Computed values

| Formula | Symmetry | Case | Functional | Remark | Calculated bandgap [eV] | lab value |
|---|---|---|---|---|---|---|
| yttrium iron silicide YFe4Si2 | P4_2/mnm | (100)-oriented surface, 3.5 Å thick film | HSE06 | - | 0.00 | - |
| potassium gold carbide KAuC2 | P4/mmm | (110)-oriented surface, 6.0 Å thick film | BEEF-vdW | - | 2.47 | - |
| hafnium zirconium iridium boride HfZrIr6B | F-43m | - | HSE06 | - | 0.00 | - |
| cubic SrFeO3 | - | - | r2SCAN | - | 0.00 | SrFeO3 (Pm-3m): band gap = 0.0 eV (film, ellipsometry) |
| magnesium rhodium silicide Mg2Rh3Si | Cmmm | - | r2SCAN+SOC | - | 0.00 | - |
| ordered ZnSe0.5Te0.5(010) | Cm | 8.3 Å thick film | r2SCAN | - | 2.35 | bulk ZnSe0.5Te0.5 (alloy, F-43m): band gap = 2.3 eV |
| Ti-Ni compound TiNi5 | - | (010)-oriented film, thickness ≈ 10 Å | r2SCAN | - | 0.00 | - |
| francium silver gold chloride Fr2AgAuCl6 | I4/mmm | (100)-oriented surface, 14.5 Å thick film | HSE06 | - | 2.18 | - |
| Pd-Au-Zn compound PdAu2Zn6 | C2/m | (100)-oriented surface, 8.3 Å thick film | mBEEF | - | 0.00 | - |
| Ni10Al2Se3S | Amm2 | - | LDA | - | 0.00 | - |
| Ir-Ni compound IrNi2 | I4/mmm | (001)-oriented surface, 20.6 Å thick film | HSE06 | - | 0.00 | - |
| Sr4SbBr5(100) | C2/m | 9.2 Å thick film | sX-LDA | - | 1.88 | - |
| Ca-Mg-Y compound Ca3Mg4Y2 | P-3m1 | (11-20)-oriented surface, 11.0 Å thick film | PBEsol | - | 0.00 | - |
| Bi2InS4Cl | C2/m | - | HSE06 | doubtful: it relaxed to a cell whose proportions differ from the given one's by over 8% | 2.64 | - |
| Ir-Rh compound Ir3Rh | Pm-3m | (111)-oriented surface, 8.8 Å thick film | LDA | - | 0.00 | - |
| Ni-Cu compound NiCu4 | - | (110)-oriented film, approximately 8 Å thick, {210} in cubic notation, with ruthenium replacing the outermost copper | HSE06 | - | 0.00 | - |
| Ag3Cu7 | P4/mmm | (110) surface, 4.0 Å film | r2SCAN | - | 0.00 | - |
| Sc-Ag compound ScAg8 | I4/mmm | - | HSEsol | - | 0.00 | - |
| Pd-Ni compound Pd5Ni | P4/mmm | (110)-oriented surface, 3.8 Å thick film | r2SCAN | - | 0.00 | - |
| ordered ZrIn0.5Al0.5(100) | I-4m2 | 8.3 Å thick film | PBEsol | - | 0.00 | - |
| ordered SnTe1.5S0.5 | Fmm2 | - | HISS | - | 0.79 | - |
| PtPdNi2 | R3m | - | HSE06 | - | 0.00 | - |
| indium aluminum arsenide InAl2As3 | Cc | (010)-oriented surface, 6.2 Å thick film | SOGGA | - | 0.47 | - |
| Ti-Rh-Cu-Sn compound TiRhCuSn | F-43m | (110)-oriented surface, 4.4 Å thick film | r2SCAN | - | 0.00 | - |
| Zr-Pt-Ga compound Zr4PtGa | I422 | (100)-oriented surface, 6.7 Å thick film | PBEsol | - | 0.00 | - |
| V-Mn-Fe compound V5MnFe4 | P4/mmm | - | WC | - | 0.00 | - |
| CoPt8 | I4/mmm | - | PBEsol+SOC | - | 0.00 | - |
| Ge2Si5C | I-4 | - | LAK | - | 0.89 | - |
| magnesium zinc tungsten oxide MgZnW2O8 | P2 | - | DD-RSH-CAM | - | 5.69 | - |
| CrB-type NbB(100) | Cmcm | 9.8 Å thick film | HSE06 | - | 0.00 | bulk NbB (B_f, Cmcm): band gap = 0 eV (a metal, no gap) |
| Ti-W-Ru compound Ti3WRu4 | R-3m | - | r2SCAN+SOC | - | 0.00 | - |
| calcium mercury iodide Ca2HgI4 | R-3m | 2D sheet, 2 ML | r2SCAN | - | 3.52 | - |